Ti2In5 in P4/mbm; HSEsol; calculated band gap 0.00 eV [experiment: band gap 0 eV (metallic, no gap)]